## HfNbSeTe3 (space group Pm, no. 6)
r2SCAN results
remark: doubtful: it includes the strain energy of another functional's geometry
energy of formation: -0.84 eV per atom

## chalcopyrite MgSiN2 (space group I-42d), +2.4% biaxial strain in the (001) plane
HSE06@PBE results
computed smallest direct gap: 4.973 eV
experimental value: MgSiN2 (Pna21): smallest direct gap 6.35 eV (film, optical transmittance)